Compound & Space group & System & Functional & Remark & Result & measured \\
\hline
Rh2O3(II)-type Ga$_{2}$O$_{3}$ & - & -2% axial strain in the [001] direction & HSE & - & lowest optical-branch frequency at the BZ center (negative for an imaginary mode) 137.3 cm-1 & - \\
ZnS & P6$_{3}$mc & at 2.5 gigapascals & HSE & - & calculated electronic band gap 3.55 eV & ZnS (sphalerite, F-43m) at ambient pressure: band gap 3.6 eV (at Γ) \\
PdPb2 & I4/mcm & - & GGA-PBEsol & - & ΔH$_{f}$ -0.22 eV/atom & - \\
La4Cu2LiZnSi4 & Imm2 & - & SevenNet-l3i5 (machine-learned potential) & - & Voigt–Reuss–Hill shear modulus 33.01 GPa; isotropic Young's modulus in the Voigt–Reuss–Hill (VRH) scheme 86.60 GPa; largest normal-mode wavenumber at the simulation cell's Brillouin-zone center 467.6 cm-1; ν$_{H}$ 0.311; polycrystalline longitudinal elastic wave velocity v$_{l}$ 4.704 km/s; transverse elastic wave velocity in the polycrystal 2.462 km/s & - \\
Ta$_{3}$Cr$_{5}$ & P4/mmm & - & GGA-PBEsol & - & lowest optical-branch frequency at the BZ center (negative for an imaginary mode) 59.24 cm-1 & - \\
BaYLiAg & I4/mmm & - & vdW-DF-cx & - & volume 28.0 Å3/atom & - \\
RbNbSe$_{3}$ & Cmc2$_{1}$ & -1% equibiaxial strain in (001) & HSE & - & calculated min. direct gap 0.469 eV; energy difference ΔE with respect to the unstrained lattice 0.648 meV atom⁻¹; mean biaxial stress (tension positive) -0.354 GPa & - \\
I & P2/c & - & TASK & - & calculated min. direct gap 1.343 eV & I (Cmce): band gap 1.3 eV \\
Sr4Br3Cl5 & Pm & - & r²SCAN & - & a-axis lattice constant 7.521 Å; b lattice parameter 4.634 Å; lattice constant c 11.09 Å; calculated density 3.296 g/cc; average distance from each atom to its closest neighbor 2.970 Å; conventional unit cell angle β 90.33 degrees & - \\
Sr3Sc2Cu2O5Se2 & I4/mmm & - & HSE & - & ΔH$_{f}$ -2.55 eV/atom & - \\
Pb3Zr2SnO9 & P3m1 & - & AM05 & - & directionally averaged hole effective mass (harmonic mean) 1.011 mₑ & - \\
Sr$_{6}$AlFeO$_{2}$ & Fm$\bar{3}$m & - & PBEsol+SOC & - & average DOS within approximately ±0.2 eV of the Fermi level 1.101 states/eV per atom; maximum site-projected spin moment 2.736 μB; largest single-atom μ$_{orb}$ (magnitude) 0.187 μB & - \\
YCo$_{2}$NiB & P4/mmm & - & r²SCAN & - & calculated density 7.527 g/cc; average distance from each atom to its closest neighbor 2.130 Å; a-axis lattice constant 3.937 Å; lattice constant c 3.933 Å; mean bond length between the Co site and its 2 nearest neighbours 1.968 Å & - \\
KHS & P2$_{1}$/m & +2.4% equibiaxial strain in (001) & GGA-PBEsol & - & volume 23.2 Å3/atom & - \\
Br2ICl & C2/m & - & r2SCAN+D3(BJ) & doubtful: it relaxed to a cell whose proportions differ from the given one's by over 8% & volume 33.0 Å3/atom & - \\
WNbC$_{2}$ & Pmm2 & - & HSE & - & calculated electronic band gap 0.00 eV & - \\